Simulation summary

Zn2Sb2O7 (C2/m), under uniaxial strain of +1.2% in the [001] direction | DFT-PBEsol | volume 14.5 Å³/atom
ZrTi2Se6 (C2/m), -1% biaxial strain in the (001) plane | rev-vdW-DF2 | volume 23.4 Å³/atom
Ga2Al2InSb5 (Cm), Cm site ordering | DFT-PBEsol | volume 30.0 Å³/atom
AlGaCu2Se4 (Aem2) | DFT-PBEsol | volume 21.7 Å³/atom
SrO3 (P-421m) | B1WC | volume 12.1 Å³/atom
Sn2Mg2S3Se (R-3m) | DFT-PBEsol | volume 21.3 Å³/atom
C6H6N4O2 (P-1) | PET-OMat-S+D3(BJ) (machine-learned potential) | volume 9.2 Å³/atom [measured: volume 9.31 Å³/atom (153 K, diffraction)]
Pd4Mo (I4/m) | DFT-PBEsol | volume 14.5 Å³/atom
Fe2GaC (P-6m2), -3% biaxial strain in the (10-10) plane | DFT-PBEsol | volume 10.0 Å³/atom
CuO (Cmce), +0.5% uniaxial strain along [100] | DFT-r2SCAN | volume 10.3 Å³/atom [measured: unstrained CuO (C2/c): volume 10.13 Å³/atom (diffraction)]
TaMnSe3 (P21/m), at a pressure of 4 GPa | r2SCAN+rVV10 (remark: doubtful: this method may have relaxed the cell to another structure than the given one) | volume 19.5 Å³/atom
AlZnSbSe (R3m) | PBEsol+U | volume 25.8 Å³/atom